{"compound": "cubic titanium(IV) sulfide", "space_group": "Fd-3m, #227", "method": "r2SCAN-L", "E_f [eV per atom]": -1.47, "lab value": "TiS2 (P-3m1): formation enthalpy = -407 kJ/mol (powder, thermochemical tables of Kubaschewski et al.)"}